DFT results

## Ge₃Ir₂Te₃ (R3̄), hydrogen in an interstitial position
the study of a defect (r2SCAN+rVV10, against HSE06's band edges) results
E_f(defect) at EF = (EV + EC)/2 for the most favorable chemical potentials: 1.06 eV

## ZrTaVIr3Sn2Bi (Cm)
DFT (r2SCAN) results
bulk modulus B0: 169 GPa

## ZnGa2SiAs4 (I-42m), (110) surface
DFT (r2SCAN) results
surface energy: 0.75 J/m^2

## MgReCN (P6₃mc)
DD-RSH-CAM with spin-orbit coupling results
calculated excess of the smallest direct bandgap over the fundamental bandgap at the DD-RSH-CAM level: 1.53 eV

## Li₂CoN (P3̄m1)
DFT (r2SCAN) results
calculated direct gap Eg^dir: 0.11 eV

## ScFe₂Si₂ (I4/mmm)
DFT (r2SCAN) results
largest atom-resolved magnetic moment: 2.50 μB
magnetization: 0.79 T
magnitude of the spin polarisation P at the Fermi energy: 7 %
energetic preference for ferromagnetism over the lowest-lying alternative ordering: 23 meV per magnetic atom

## Ti₁₀O₉ (C2/m)
DFT (r2SCAN) results
remark: the magnetic order is undecided
net spin moment: 0.04 Bohr magnetons per atom

## CsLiO (P4/nmm), gap: G0W0
the Bethe-Salpeter equation (on r2SCAN's bands, from G0W0's gap) results
calculated optical gap (first bright exciton, based on the G₀W₀ band gap): 3.54 eV

## AcWN₃ (R3c)
hybrid DFT (HSE06) results
calculated VBM–CBM gap: 1.81 eV

## K₂GeP₂ (Ibam)
hybrid DFT (HSE06) results
calculated VBM–CBM gap: 1.91 eV

## Y₂Si₂O₇ (C2)
DFT-PBEsol results
volume: 12.3 Å³ per atom
experimental value: Y2Si2O7 (C2/m): volume 12.91 Å³/atom (100 K, diffraction)

## PaO₂(OH)·3H₂O (P1̄)
r2SCAN+rVV10 results
ΔHf: -1.75 eV per atom

## RbCrTe₂ (R3̄m), elements: metals
r2SCAN+rVV10 results
minimum site-exchange energy of two unlike atoms: 2.77 eV

## CoPd₄Pt₂Cu (P4/mmm)
DFT (r2SCAN) results
volume: 14.2 Å³ per atom

## Rh3BO6 (Pnma), (101) surface
DFT (r2SCAN) results
surface energy: 1.55 J/m^2

## Mg₅RhPd₅Pb (P4/mmm), (001) facet
DFT (r2SCAN) results
remark: on (001), S nearest to Pb, H to Pd
dissociation barrier of adsorbed H₂S (r2SCAN): 0.55 eV
activation barrier Ea for dissociative adsorption of H₂S(g) calculated with the r2SCAN functional: 0.38 eV
H₂S dissociation TS energy (r2SCAN): 0.38 eV

## A-type Y2O3 (P-3m1)
DFT (r2SCAN) results
ρ_calc: 5.54 g/cc
formation energy ΔEcp relative to the most competing phases: 55 meV per atom
atomisation energy per atom: 7.17 eV per atom
experimental value: Y2O3 (cubic, Ia-3): cohesive energy 7.27 eV per atom (atomization enthalpy at 298 K, thermochemical cycle); Y2O3 (cubic, Mn2O3 type, Ia-3): density 5.01 g/cm³ (X-ray cell dimensions)

## Ce₂TeI₂ (R3̄m)
r2SCAN+rVV10 results
ΔHf: -1.61 eV per atom

## Mg3VS4 (P-3m1), gap: HSE06, wavelength: 589, thickness: 500
an independent-particle absorption spectrum (r2SCAN+rVV10, shifted to HSE06's gap) results
calculated absorption onset offset E_onset − Eg: 0.14 eV
589 nm refractive index: 2.39
double refraction for 589 nm light: 0.033

## Ti₄Ge₃N₈ (R3̄m)
DFT (r2SCAN) results
ρ_calc: 5.51 g/cc
atomisation energy per atom: 5.53 eV per atom
Fermi-level density of states: 0.365 per eV per atom

## Mn3B (P42/n), (101) surface
DFT (r2SCAN) results
workfunction: 4.20 eV

## Ta2Ru3Zn2 (I4/mmm)
DFT (r2SCAN) results
ρ_calc: 12.72 g/cc
formation energy ΔEcp relative to the most competing phases: 6 meV per atom
atomisation energy per atom: 5.77 eV per atom
Fermi-level density of states: 0.12 per eV per atom

## Li2Pd2Se (Pn-3m)
DFT (r2SCAN) results
modulus of rigidity: 21 GPa
Young's modulus: 57 GPa

## 2H-GaS
the RPA on parting layers (on PBEsol's orbitals, with rev-vdW-DF2's spacing and relaxation) results
exfoliation energy in the random phase approximation: 13.3 meV/Å²

## BaNb₂O₃(PO₄)₂ (R3̄m)
DFT (r2SCAN) results
ΔHf: -2.85 eV per atom

## SiS₂ (P2₁/c)
r2SCAN+D4 results
ρ_calc: 2.15 g/cc
formation energy ΔEcp relative to the most competing phases: 5 meV per atom
experimental value: SiS2 (orthorhombic, Ibam): density 2.04 g/cm³

## NaBaSnTaO₆ (F4̄3m), (211) facet
DFT (r2SCAN) results
surface energy: 1.52 J/m^2

## Nd₂Zr₂O₇ (Fd3̄m)
DFT (r2SCAN) results
modulus of rigidity: 94 GPa
Young's modulus: 240 GPa
experimental value: shear modulus 86 GPa (powder), Young's modulus 219 GPa (powder)

## Zn₁₆Sn₈O₃₁Se (Cm)
r2SCANh results
ρ_calc: 6.48 g/cc

## Tl₂Cu₇Mg₁₆Al₇Se₃₂ (P4̄2m)
r2SCANh results
net spin moment: 0.00 Bohr magnetons per atom

## Ba₂Sr₂O(O₂)₃ (P4/mmm)
r2SCAN+rVV10 results
ΔHf: -2.27 eV per atom

## LiMg₂ZnInO₅ (Cm)
r2SCAN+U, scaled to measurement results
r²SCAN+U emission energy Eem of Mn²⁺: 1.75 eV